Simulation summary

PBEsol predicts that Tl2HCl in #127 (remark: doubtful: it includes the strain energy of another functional's geometry) has a ΔH_f of -0.22 eV atom⁻¹. LDA predicts that Janus SnSSe (-1% biaxial strain in the (0001) plane) (remark: doubtful) has a directionally averaged hole effective mass (harmonic mean) of 0.582 mₑ. PBEsol gives Ag5PS4Cl2 in Amm2 (+3% uniaxial strain along [001]) a CBM effective mass of 0.23 mₑ. SevenNet-l3i5 (machine-learned potential) predicts that NbTa3Zr2N6 in #187 has a ΔH_f of -1.31 eV atom⁻¹. r2SCAN+D3(BJ) gives WTaAs2Cl2 in #187 (at 8 GPa) a mean density of states in a window of roughly ±0.2 eV centred on E_F of 0.448 states/eV per atom. EAM (force field) predicts that Mo6PtAl in Pm-3 (+2% uniaxial strain along [001], other dimensions held) has a total energy per atom referenced to zero strain of 7.972 meV atom⁻¹ and an applied uniaxial stress (σ > 0 for tension) of 7.761 GPa. PBE gives In7AlP2As6 in Pm (at 6 GPa) a directionally averaged hole effective mass (harmonic mean) of 0.076 mₑ. MEAM (force field) gives Ni3Fe4 in #71 (-1.2% biaxial strain in the (001) plane) a volume of 11.4 Å3/atom. PBE predicts that a 2D sheet of MoSe2 (+0.5% biaxial strain in its plane) has an E_vac − E_CBM of 3.94 eV. HSE06@PBE predicts that PbSb2O6 in #162 (at 6 GPa) has a calculated minimum vertical band gap of 3.418 eV. r2SCAN gives BiLi2SbS4 in #51 (at 1.5 GPa) a cell parameter a of 5.512 Å, a cell length b of 5.322 Å, a unit cell dimension c of 11.05 Å, a theoretical density of 4.845 g/cm³, a mean nearest-neighbor separation of 2.661 Å and a relative change in volume ΔV/V_0 of -2.229 %. EAM (force field) gives CuPdCo in #164 (-0.75% biaxial strain in the (0001) plane) a total energy per atom referenced to zero strain of 1.270 meV atom⁻¹ and a ⟨σ_∥⟩ (tension positive) of -2.148 GPa. rev-vdW-DF2 gives Co3PdGe2Si2 in #6 (remark: doubtful: it includes the strain energy of another functional's geometry) a ΔH_f of -0.39 eV atom⁻¹. PET-OMat-S (machine-learned potential) predicts that ZrTiNbN3 in I4mm has an elastic stiffness constant C44 of 68.35 GPa. PET-OMat-S (machine-learned potential) gives FePtPdNi in R3m (+1% biaxial strain in the (10-10) plane) a volume of 13.8 Å3/atom. PBE gives AlGa2BAs4 in #6 (at 3 GPa) a volume of 20.3 Å3/atom. PBEsol predicts that Bi2ScAlO6 in P4/mmm has a calculated E_g of 0.88 eV. vdW-DF2 predicts that a sheet of In3GaSe3S (remark: doubtful) has an E_vac − E_CBM of 4.57 eV. GFN1-xTB (tight binding) predicts that In6N5P in #156 has a volume of 18.8 Å3/atom. WC gives TaVO5 in P21/m a calculated E_g of 1.57 eV. PBE predicts that Co3Rh in #25 (+3% uniaxial strain along [001]) has a mean density of states in a window of roughly ±0.2 eV centred on E_F of 1.071 states/eV per atom, a mean Fermi velocity ⟨v_F⟩ of 2.811 10⁵ m/s, a degree of spin polarisation around E_F of -34.51 %, a largest atomic spin magnetic moment of 1.782 μB, a total energy per atom referenced to zero strain of 8.324 meV atom⁻¹ and an applied uniaxial stress (σ > 0 for tension) of 7.420 GPa. PBE gives InTlMg10 in #5 (-3.6% biaxial strain in the (001) plane) a volume of 22.6 Å3/atom. LDA predicts that BiNa3O4 in #121 has a calculated E_g of 1.38 eV. In experiments on BiNa3O4 (monoclinic, P2/c), the band gap is 2.61 eV (powder). SevenNet-0 (machine-learned potential) predicts that Fe2Hf in #227 has a volume of 14.3 Å3/atom.